DFT results

PBEsol run on CaCu2GeSe4 in I-4, no. 82 finished: volumetric mass density = 4.809 g/cm3, average nearest-neighbour interatomic distance = 2.458 Å, cell length a = 5.686 Å, cell parameter along the c axis = 11.87 Å, average Ge-site bond length (4 nearest neighbors) = 2.421 Å
PBE run on cubic PZO finished: atomic volume = 14.8 Å3/atom; vs experiment: PbZrO3 (Pbam): volume = 14.27 Å³/atom (100 K, diffraction)
MACE-MPA-0 (machine-learned potential) run on Ca2BiNbO6 in I4/m, no. 87 finished: lowest zone-center optical phonon frequency (negative if imaginary) = -189.8 1/cm
PBEsol run on Ti3Nb2Cr3N8 in Pm, no. 6 finished: net magnetic moment μ = 0.38 μB per atom